1. Zr2Ti (space group P-62m): r²SCAN atomic volume 21.6 Å³/atom
2. Sc₀.₅Ca₀.₅Ge (space group #63), randomly substituted solid solution: r²SCAN atomic volume 21.6 Å³/atom
3. Y₀.₇₅Ca₀.₂₅B₆ (space group #221), randomly substituted solid solution: r²SCAN atomic volume 9.8 Å³/atom
4. BaIr₀.₅Rh₀.₅In₂ (space group #63), randomly substituted solid solution: r²SCAN atomic volume 26.2 Å³/atom
5. Cd0.25Mg0.75SiAs2 (space group I-42d), random alloy: r²SCAN atomic volume 23.5 Å³/atom
6. Te₀.₇₅Se₀.₂₅O₃ (space group #167), randomly substituted solid solution: r²SCAN atomic volume 11.0 Å³/atom
7. ZnSnSb₀.₅P₁.₅ (space group #122), randomly substituted solid solution: r²SCAN+rVV10 atomic volume 24.3 Å³/atom
8. IrAs₂.₂₅Sb₀.₇₅ (space group #204), randomly substituted solid solution: r²SCAN atomic volume 20.8 Å³/atom
9. Y4As3 (space group R-3m): r²SCAN+rVV10 atomic volume 26.5 Å³/atom
10. InN₀.₉₃₂Sb₀.₀₆₈ (space group #186), randomly substituted solid solution: r²SCAN atomic volume 16.5 Å³/atom
11. Ag₀.₆₃₃Cu₀.₃₆₇GaO₂ (space group #166), randomly substituted solid solution: r²SCAN atomic volume 11.6 Å³/atom
12. BaSi₀.₁₂₅Ge₀.₈₇₅O₃ (space group #19), randomly substituted solid solution: r²SCAN atomic volume 16.9 Å³/atom
13. Hf4ZrN5 (space group I4/m): r²SCAN atomic volume 11.7 Å³/atom
14. CdSnAsP (space group #122), randomly substituted solid solution: r²SCAN+rVV10 atomic volume 26.5 Å³/atom
15. CaFe₅O₇ (space group #63): r²SCAN+U atomic volume 10.7 Å³/atom [lab value: volume 10.59 Å³/atom (diffraction)]
16. Sr₀.₇₅Ba₀.₂₅Bi₂Ta₂O₉ (space group #139), randomly substituted solid solution: r²SCAN (remark: The cell didn't keep the structure that is given, since the atoms of one kind of site moved 0.44 Å together, so its values are those of a distorted form) atomic volume 13.9 Å³/atom
17. Br₂Mn₄O₇SiTe (space group #11): r²SCAN+U+rVV10 atomic volume 15.2 Å³/atom [lab value: volume 15.41 Å³/atom (293 K, diffraction)]
18. Al₀.₄₉₂Pt₀.₅₀₈ (space group #225), randomly substituted solid solution: r²SCAN atomic volume 15.0 Å³/atom
19. CaNSr₂ (space group #71): r²SCAN+rVV10 atomic volume 32.2 Å³/atom
20. Zr₂Si₀.₅Co₀.₅ (space group #140), randomly substituted solid solution: r²SCAN atomic volume 19.0 Å³/atom
21. In₀.₉₃₃Bi₀.₀₆₇N (space group #186), randomly substituted solid solution: r²SCAN atomic volume 15.9 Å³/atom
22. MgSiP1.767As0.233 (space group I-42d), random alloy: r²SCAN atomic volume 21.1 Å³/atom
23. CuGd₃O₆ (space group #2): r²SCAN atomic volume 13.4 Å³/atom
24. Cl₅InMgZn (space group #15): r²SCAN+rVV10 atomic volume 25.2 Å³/atom